Calculated properties

At the DFT-LDA level, Sc-doped zinc-blende GaN (8.33% of cations replaced) (fully relaxed, single Ga44Sc4N48 SQS) shows a lattice constant a of 4.486 Å.

According to r2SCAN meta-GGA, wurtzite ZnO containing 16.7 at.% magnesium relative to total cations (film orientation (0001), -3% biaxial strain, Zn40Mg8O48 simulation cell, one quasi-random structure) (remark: not checked against measurements) has a lattice constant a of 3.144 Å and a lattice constant c of 5.347 Å.

At the DFT (PBEsol) level, wurtzite-type AlN with Sc substituting 25% of the cations in c-axis-oriented columns (no applied stress or strain, modeled with an Al36Sc12N48 cell) shows a lattice constant a of 3.226 Å and a lattice constant c of 4.994 Å.

At the r2SCAN meta-GGA level, wurtzite GaN containing 45.8 at.% scandium relative to total cations (fully relaxed, single Ga26Sc22N48 SQS) shows a lattice constant a of 3.356 Å and a lattice constant c of 5.187 Å.

According to r2SCAN meta-GGA, CrB-type ZrAl in Cmcm has a lattice constant a of 3.3695 Å, a lattice constant b of 10.904 Å and a lattice constant c of 4.2751 Å. Experiment gives it a = 3.359, b = 10.887, c = 4.274 Å (polycrystal, X-ray powder films, on the paper's own axes).

At the r2SCAN+rVV10 level, Pca2₁ Hf0.5Zr0.5O2 with Gd on 12.5% and Nb on 12.5% of the cation sites (fully relaxed, single Hf12Zr12Gd4Nb4O64 SQS) (remark: not checked against measurements) shows a lattice constant a of 5.277 Å, a lattice constant b of 5.072 Å and a lattice constant c of 5.097 Å.

At the r2SCAN+rVV10 level, Hf-doped wurtzite AlN with Hf on 6.25% of cation sites and charge-compensating vacancies on 2.08% of cation sites (film orientation (0001), +2% biaxial strain, Al44Hf3N48 simulation cell, one quasi-random structure) (remark: not checked against measurements) shows a lattice constant a of 3.201 Å and a lattice constant c of 4.922 Å.

According to RPBE, fluorite-type PtAl2 has a lattice constant a of 5.981 Å. Experiment gives it a = 5.92 Å (cF12).

According to r2SCAN+rVV10, wurtzite ZnO containing 66.7 at.% magnesium relative to total cations (film orientation (0001), +2% biaxial strain, Mg32Zn16O48 simulation cell, one quasi-random structure) (remark: not checked against measurements) has a lattice constant a of 3.322 Å and a lattice constant c of 4.939 Å.

At the DFT (PBEsol) level, polar orthorhombic (Pca21) HfO2 with Sc on 12.5% of the cation sites and compensating vacancies on 3.12% of the O sites (film orientation (111), 0% biaxial strain, Hf28Sc4O62 simulation cell, one quasi-random structure) (remark: not checked against measurements) shows a lattice constant a of 5.194 Å, a lattice constant b of 5.033 Å and a lattice constant c of 5.063 Å.

According to DFT-LDA, wurtzite Al0.75Sc0.25N containing 12.5 at.% gadolinium relative to total cations (fully relaxed, single Al30Sc12Gd6N48 SQS) (remark: not checked against measurements) has a lattice constant a of 3.304 Å and a lattice constant c of 4.982 Å.

According to DFT (PBEsol), Y-doped zinc-blende AlN (4.17% of cations replaced) (fully relaxed, single Al46Y2N48 SQS) (remark: not checked against measurements) has a lattice constant a of 4.412 Å.

According to DFT-LDA, wz-AlN:Li,Ta with 4.17% Li and 4.17% Ta as percentages of all cation sites (fully relaxed, single Al44Li2Ta2N48 SQS) (remark: not checked against measurements) has a lattice constant a of 3.113 Å and a lattice constant c of 4.941 Å.

According to r2SCAN+rVV10, polar orthorhombic (space group No. 29) Hf0.5Zr0.5O2 co-substituted with La (3.12% of cation sites) and Ga (3.12% of cation sites) plus compensating O-site vacancies (1.56% of O sites) (fully relaxed, single Hf15Zr15LaGaO63 SQS) (remark: not checked against measurements) has a lattice constant a of 5.253 Å, a lattice constant b of 5.031 Å and a lattice constant c of 5.084 Å.

At the r2SCAN meta-GGA level, Gd-doped zinc-blende GaN (50% of cations replaced) (fully relaxed, single Ga24Gd24N48 SQS) (remark: not checked against measurements) shows a lattice constant a of 4.908 Å.

At the r2SCAN+rVV10 level, Pca2₁ ZrO2 with Ce on 12.5% of the cation sites, clustered on neighbouring sites (no applied stress or strain, modeled with a Zr28Ce4O64 cell) shows a lattice constant a of 5.304 Å, a lattice constant b of 5.114 Å and a lattice constant c of 5.141 Å.

According to r2SCAN meta-GGA, LaPdSn2 intermetallic in Cmcm, #63 (axes a < c < b) has a lattice constant a of 4.554 Å, a lattice constant b of 19.190 Å and a lattice constant c of 4.647 Å.

At the HSE06 hybrid DFT level, wurtzite GaN with Zn on 4.17% of the cation sites and Zr on 4.17% of the cation sites (stress-free, one quasi-random Ga44Zn2Zr2N48 cell) (remark: not checked against measurements) shows a lattice constant a of 3.207 Å and a lattice constant c of 5.193 Å.

At the r2SCAN+rVV10 level, layered hexagonal (held flat) AlN with Gd on 16.7% of the cation sites (clamped to the wurtzite phase's (0001) plane at 0% biaxial strain, one quasi-random Al40Gd8N48 cell) (remark: not checked against measurements) shows a lattice constant a of 3.227 Å and a lattice constant c of 4.766 Å.

According to DFT-LDA, wurtzite Al0.75Sc0.25N containing 4.17 at.% yttrium relative to total cations (fully relaxed, single Al34Sc12Y2N48 SQS) (remark: not checked against measurements) has a lattice constant a of 3.231 Å and a lattice constant c of 4.962 Å.

According to RPBE, β-LiPb in Pm-3m, #221 (remark: the lattice has imaginary phonons at 295 K in one or more functionals) has a lattice constant a of 3.6222 Å. Measurements on it find a = 3.529 Å (β, CsCl type, high-temperature phase).

At the DFT-LDA level, Pca2₁ ZrO2 with 6.25% C on the cation sites (fully relaxed, single Zr30C2O64 SQS) (remark: not checked against measurements) shows a lattice constant a of 5.205 Å, a lattice constant b of 5.026 Å and a lattice constant c of 5.032 Å.

At the DFT-LDA level, NaCl-type MgO ((111) film clamped to the lattice of NbN, space group R-3m, pseudocubic axes a ≤ b ≤ c) (remark: not checked against measurements) shows a lattice constant a of 4.269 Å, a lattice constant b of 4.269 Å, a lattice constant c of 4.269 Å, a volume per formula unit of 19.40 Å³ and a largest deviation of a cell angle from 90° of 2.4 degrees.

According to r2SCAN meta-GGA, wz-GaN:Li,Si with 8.33% Li and 16.7% Si as percentages of all cation sites (fully relaxed, single Ga36Si8Li4N48 SQS) (remark: not checked against measurements) has a lattice constant a of 3.143 Å and a lattice constant c of 5.116 Å.